First-principles data

GeSi3 [P3m1], +0.8% [0001] uniaxial strain
functional: MACE-MPA-0 (machine-learned potential)
remark: without LO-TO splitting
highest Γ-point phonon frequency: 398 cm-1
observed: Si0.75Ge0.25 (diamond-type random alloy, Fd-3m): highest zone-centre phonon 502 cm⁻¹ (film, 300 K, Raman scattering)

Sn2CuAg5 [Pmm2], ε_biax = -2% in the (010) plane
functional: vdW-DF-cx
density of states within about 0.2 eV of the Fermi energy: 0.269 states/eV per atom
average of the two in-plane principal stresses (tension taken as positive): -2.580 GPa

B6P (boron subphosphide) [R-3m], +0.5% [0001] uniaxial strain
functional: GGA-PBE
strain-induced change in total energy: 0.247 meV atom⁻¹
uniaxial stress σ (positive in tension): 1.916 GPa

Ga2VSc [Pmmm]
functional: MACE-MPA-0 (machine-learned potential)
E_form: -0.31 eV per atom

Sn2ZrBa3O9 [Cmmm]
functional: GGA-PBE
unit-cell edge length a: 5.934 Å
b-axis lattice constant: 17.80 Å
cell parameter along the c axis: 4.219 Å
ρ: 6.593 g/cm3
mean nearest-neighbor separation: 2.266 Å
shortest center-to-vertex distance in the Ba coordination polyhedron: 2.935 Å

Ta4VC5 [C2/m]
functional: GGA-PBE
density of states within about 0.2 eV of the Fermi energy: 0.363 states/eV per atom

NbMoS2Se2 [P-6m2]
functional: PBE+D3(BJ)
ρ: 5.951 g/cm3
mean nearest-neighbor separation: 2.496 Å
unit-cell edge length a: 3.291 Å
cell parameter along the c axis: 12.22 Å
average distance from the Nb site to its 6 nearest neighbors: 2.465 Å

CdCaO2 [P4/mmm]
functional: DFT-LDA
highest Gamma-point phonon wavenumber of the calculated cell: 422.7 cm-1